Computed values

Crystal, Symmetry, Case, Theory, Remark, Highest phonon wavenumber at q = 0 (without LO–TO splitting) [1/cm], experimental value
Au-La compound Au₃La, Fm-3m, with the lattice vectors of Mg₃La, PET-MAD-S 1.6 (machine-learned potential), without LO-TO splitting, 74, -
B2 RuSi, -, "(001) biaxial strain, ε = -1%", PET-OMat-S (machine-learned potential), without LO-TO splitting, 246, -
W-Mo-Co compound WMoCo₆, P-6m2, -, SevenNet-0 (machine-learned potential), without LO-TO splitting, 281, -
ScRe2SiC, Cmcm, -, PET-OMat-S (machine-learned potential), without LO-TO splitting, 929, -
CdZnO₂ (cadmium zinc oxide), P3m1, "(0001) plane strained biaxially by +4.5%, remaining dimensions unchanged", PBE, without LO-TO splitting, 451, -
L12 Au₃Ag, -, -, PBEsol, without LO-TO splitting, 160, -
B2 NiAl, Pm-3m, +1% uniaxial strain along [111], EAM (force field), without LO-TO splitting, 324, -
AlSb, Cmcm, "+3% uniaxial strain along [010], other dimensions held", PBEsol, without LO-TO splitting, 250, unstrained AlSb (F-43m): highest zone-centre phonon 319 cm⁻¹ (infrared reststrahlen reflectivity)
Al₂GaAsSb₂, Imm2, pressurized to 4.5 GPa, r2SCAN, without LO-TO splitting, 383, -
InGaPSb, P3m1, -, LDA, without LO-TO splitting, 313, -
kappa-AlCo₃C, -, -, rev-vdW-DF2, without LO-TO splitting, 665, -
CsCl-type MoTa, -, "+5.4% shear, axes [001] and [110]", PBEsol, without LO-TO splitting, 238, -
LiAuCl₂ (lithium gold chloride), Amm2, -, SevenNet-l3i5 (machine-learned potential), doubtful: it relaxed to a cell whose proportions differ from the given one's by over 8%; without LO-TO splitting, 269, -
PtPd4NiSi3, Pm, -, SevenNet-0 (machine-learned potential), doubtful: it relaxed to a cell whose proportions differ from the given one's by over 8%; without LO-TO splitting, 355, -
Pb₂GeSiO₈, Pmmm, -, SevenNet-l3i5 (machine-learned potential), without LO-TO splitting, 733, -
C11b MoSi₂, -, -, PBE, without LO-TO splitting, 425, highest zone-centre phonon 440 cm⁻¹ (Raman scattering)